First-principles data

1. LaNi2P2 [I4/mmm]: DFT (r2SCAN) volume 15.4 Å3/atom; vs lab value: volume = 15.47 Å³/atom (diffraction)
2. InAlO3 [R3m], -0.5% (0001) biaxial strain: DFT (PBEsol) (remark: without LO-TO splitting) maximum zone-center phonon frequency (no LO-TO splitting) 648 cm-1